Simulation summary

When AgH2AlCO5 (Imma) (on the lattice of NaH2AlCO5) is calculated with PBE+D3(BJ), the theoretical VBM–CBM gap is 2.57 eV.
When As2Cl2MoTa (Cm) (+1.2% uniaxial strain along [001]) is calculated with PBE+D3(BJ), the density of electronic states g(E) within roughly 0.2 eV on either side of the Fermi level is 0.492 states/eV per atom, the E_strain is 1.100 meV per atom and the uniaxial stress σ (positive in tension) is 1.884 GPa.
We ran PET-MAD-S 1.6 (machine-learned potential) on vanadium cobalt silicide (VCoSi) (Amm2) (+3% biaxial strain in the (001) plane) and found that its V/N is 12.0 A^3/atom. When unstrained VCoSi (Pnma) is measured, the volume is 12.23 Å³/atom (293 K, diffraction).
When CdFMgN (P3m1) (at 1.5 GPa) is calculated with LDA (remark: doubtful; without LO-TO splitting), the highest Γ-point phonon frequency is 575 cm-1.
We ran LDA on lanthanum lead titanium oxide (La2PbTiO6) (R-3) (+3.6% biaxial strain in the (0001) plane) and found that its theoretical VBM–CBM gap is 1.96 eV.
When CoTaSi2 (Pmmm) is calculated with PET-OMat-S (machine-learned potential) (remark: without LO-TO splitting), the highest Γ-point phonon frequency is 371 cm-1.
When BGaP2 (P-4m2) is calculated with r2SCAN, the lowest zone-center optical phonon frequency (negative if imaginary) is 176.6 cm-1.
We ran PBE on Ru (Fm-3m) and found that its density of electronic states g(E) within roughly 0.2 eV on either side of the Fermi level is 1.113 states/eV per atom, its mean Fermi velocity ⟨v_F⟩ is 6.676 10⁵ m/s, its isotropic shear modulus μ (Hill approximation) is 191.8 GPa, its Hill-averaged Young's modulus is 476.3 GPa, its elastic stiffness coefficient c11 is 477.8 GPa and its elastic stiffness coefficient c12 is 221.8 GPa. Experiment gives Ru (P63/mmc) a shear modulus of 176 GPa and a Young's modulus of 414 GPa (annealed).